crystal  symmetry  case  theory  remark  result  experimental value
Co2TiAl  P4/mmm, #123  -  LAK  doubtful  DOS near EF (about ±0.2 eV) 0.262 states/eV per atom; Fermi-surface average of vF 4.732 10⁵ m/s; spin polarization near the Fermi level 97.14 %; max. atomic spin moment ms 1.020 Bohr magnetons  Co2TiAl (Fm-3m): ordered moment = 0.35 μB (for Co)
SiO2  Cc  +1.6% biaxial strain in the (010) plane, other dimensions held  DFT (PBEsol)  without LO-TO splitting  highest phonon wavenumber at q = 0 (without LO–TO splitting) 1223 cm^-1  unstrained SiO2 (P42/mnm): highest zone-centre phonon = 966.2 cm⁻¹ (Raman)
MgCd2Zn4O7  R3m, #160  -  HSE03  -  computed band gap 1.47 eV  -
SrO2 (strontium peroxide)  Cmcm, #63  -  DFT (PBEsol)  -  static k value 7.0  -
Ge3Si  P-4m2, #115  at p = 8 GPa  GFN1-xTB (tight binding)  -  volume per atom 21.7 Å³/atom  -
B20 PtAl  P213, #198  +0.75% shear, axes [110] and [001]  r2SCAN+SOC  -  DOS near EF (about ±0.2 eV) 0.190 states/eV per atom; elastic strain energy 0.207 meV atom⁻¹; shear stress 0.608 GPa  -
V4CN3  P2/m, #10  -  r2SCAN meta-GGA  -  λe-ph 0.503; electron mean free path λ (300 K) 3.980 nm  -
Y3Au3Ag3AlGa2  Imm2, #44  -  PET-OMat-S (machine-learned potential)  -  Γ-point frequency of the computational cell's topmost phonon branch 208.7 cm^-1  -